Simulation summary

Compound & Symmetry & Theory & Result & experiment \\
\hline
Ba$_{11}$InSb$_2$As$_7$ & Iba2, orthorhombic & r2SCAN+rVV10 & r2SCAN BTE mean free path Λ$_{50}$ at 50% thermal conductivity accumulation at room temperature 28.2 nm; four-phonon scattering fraction for heat-carrying modes at room temperature from the Boltzmann transport equation with r2SCAN 10.3 % & - \\
infinite-layer SrFeO$_2$ & - & r2SCAN+U & V/N 13.9 Å³/atom & volume 13.84 Å³/atom (diffraction) \\
Lu2CrO6 & P42/nnm & r2SCAN & net magnetic moment μ 0.00 Bohr magnetons per atom & - \\
AlHfTe & P4/nmm, tetragonal & r2SCAN+D4 & density 8.49 g cm⁻³; ΔE vs. competing phases 199 meV/atom; electronic DOS g(E$_F$) 0.45 per eV per atom & - \\
rock salt MgSe & Fm$\bar{3}$m, cubic & r2SCAN+rVV10 & κ$_L$ along a at room temperature (BTE, r2SCAN) 12.15 W/m-K; r2SCAN lattice thermal conductivity κ$_L$ in the b direction at room temperature from the phonon Boltzmann equation 12.15 W/m-K; κ$_L$,c(300 K) from DFT (r2SCAN) + phonon BTE 12.15 W/m-K; r2SCAN BTE mean free path Λ$_{50}$ at 50% thermal conductivity accumulation at room temperature 105.4 nm; isotopically pure average lattice thermal conductivity at room temperature (r2SCAN, BTE) 12.58 W/m-K; four-phonon scattering fraction for heat-carrying modes at room temperature from the Boltzmann transport equation with r2SCAN 19.4 % & - \\
LiSc$_3$O$_3$ & Pm$\bar{3}$m, cubic & r2SCAN & net magnetic moment μ 0.23 Bohr magnetons per atom & - \\
Na$_3$HSe & Pm$\bar{3}$m, cubic & r2SCAN & V/N 18.2 Å³/atom & - \\
Mn$_4$FeAs$_4$ & I4/m, tetragonal & r2SCAN & modulus of elasticity in shear 31 GPa; Young's modulus E 78 GPa & - \\
Sn$_5$Sb$_6$ & R$\bar{3}$m, rhombohedral & PBEsol & room-temperature resistivity 16.9 micro-ohm cm & - \\
CsAgIn2Te4 & P3121 & r2SCAN & modulus of elasticity in shear 12 GPa; Young's modulus E 31 GPa & - \\
SnONH & C2/m & r2SCAN+rVV10, Reuss's bound at 300 K & bulk modulus in the Reuss approximation at room temperature from the r2SCAN meta-GGA 69.2 GPa & - \\
corundum-type Mg$_4$Ta$_2$O$_9$ & - & Boltzmann equation in r2SCAN & fraction of the phonon thermal conductivity carried by interband tunneling at room temperature (r2SCAN BTE) 6.71 %; highest-to-lowest directional ratio of lattice thermal conductivity κ$_l$ at room temperature obtained by solving the BTE with r2SCAN force constants 1.12; worst-direction phonon thermal conductivity k$_{ph}$ at room temperature (Boltzmann transport, r2SCAN) 7.54 W/m-K; average phonon linewidth-to-frequency ratio at room temperature from the Boltzmann transport equation with r2SCAN 1.62 %; avg. lattice thermal conductivity (LTC) at room temperature with the r2SCAN meta-GGA 7.8 W/m-K & - \\
marcasite LiO$_2$ & - & HSE06 & theoretical min. direct gap 2.41 eV; density 2.29 g cm⁻³; ΔE vs. competing phases 64 meV/atom & - \\
antimonselite (Sb$_2$Se$_3$) & - & HSE06 with spin-orbit coupling where it matters, over all directions & electron effective mass 0.38 mₑ & electron mass 2.2 m_e \\
BiP & R3m, rhombohedral & r2SCAN+rVV10 & V/N 25.5 Å³/atom & - \\
CuAlSi2As4 & I-4 & HSE06 & theoretical band-gap energy 1.41 eV & - \\